First-principles data

- Cu2CrS4 (I-42m), at 2 GPa: r2SCAN+rVV10 computed lowest direct band-gap energy E_dir 0.745 eV
- Al2TeSe4 (I4/m, no. 87), -3% [110] uniaxial strain: GW (G₀W₀@HSE06) computed lowest direct band-gap energy E_dir 3.092 eV
- Fr2CuAgTiS4 (C222, no. 21), -1% [010] uniaxial strain: Hartree-Fock computed lowest direct band-gap energy E_dir 9.629 eV
- K2NiF4-type Rb2ZnF4 (I4/mmm, no. 139): rMS-RPBEl computed lowest direct band-gap energy E_dir 5.815 eV
- Ag3PS4 (P-43m): HSE computed lowest direct band-gap energy E_dir 1.962 eV [experiment: Ag3PS4 (Pmn21): band gap 2.43 eV (powder, diffuse reflectance)]
- CaSnSeO6 (P312, no. 149): HSE computed lowest direct band-gap energy E_dir 4.413 eV
- Cd3HgS4 (Amm2): HSE computed lowest direct band-gap energy E_dir 1.615 eV
- hafnium thorium chloride HfThCl8 (I-4m2, no. 119): DD-RSH-CAM computed lowest direct band-gap energy E_dir 5.881 eV
- BiTeF (P3m1, no. 156): HSE06+D3 computed lowest direct band-gap energy E_dir 1.791 eV
- CaLaAsS (R3m): HSE computed lowest direct band-gap energy E_dir 1.671 eV
- Si2Sb2TeSe5 (P1, no. 1), under 3 GPa pressure: M06-SX computed lowest direct band-gap energy E_dir 1.027 eV
- Ac2O3 (P-3m1), at 8 GPa: rMGGAC computed lowest direct band-gap energy E_dir 4.448 eV
- In3AlP3As (Cm, no. 8): MS-PBEl computed lowest direct band-gap energy E_dir 1.101 eV
- Hf2SnSSe5 (P3m1, no. 156), +1.6% [11-20] uniaxial strain: HSE06+D3(BJ) computed lowest direct band-gap energy E_dir 1.686 eV, strain energy per atom 2.255 meV per atom, uniaxial stress (tension positive) 1.887 GPa
- In6GaP4As3 (R3m, no. 160): GW (G₀W₀@r2SCAN) computed lowest direct band-gap energy E_dir 0.864 eV
- rubidium lanthanum scandium sulfide Rb2LaScS4 (P-3m1, no. 164): HSE computed lowest direct band-gap energy E_dir 3.486 eV